With r2SCANh, we obtain for rhombohedral La2FeAlO6 [R-3, rhombohedral] (remark: not the ground state) a computed energy band gap of 3.15 eV.
In experiments on Si3N4 (Fd-3m), the shear modulus is 148 GPa (γ, spinel, nanoindentation) and the Young's modulus is 583.8 GPa (cubic spinel (gamma), ceramic, Brillouin scattering). With SevenNet-l3i5+D3(BJ) (machine-learned potential), we obtain for gamma-Si3N4 [Fd-3m, cubic] a Hill shear modulus of 247.8 GPa, a Young's modulus (Voigt–Reuss–Hill average) of 606.5 GPa, a second-order elastic constant C11 of 582.4 GPa, a second-order elastic constant C12 of 258.4 GPa and a second-order elastic constant C44 of 329.4 GPa.
As measured, unstrained Mg2SiO4 (Pnma) has a volume of 10.37 Å³/atom (diffraction). Calculations on forsterite (Mg2SiO4) [Pnma] (-0.75% uniaxial strain along [100]) with PET-MAD-S 1.6 (machine-learned potential) yield a volume per atom of 10.3 Å3/atom.
With MACE-MPA-0 (machine-learned potential), we obtain for orthorhombic Ba2BiTaO6 [Pmm2, orthorhombic] a ΔHf of -2.61 eV per atom.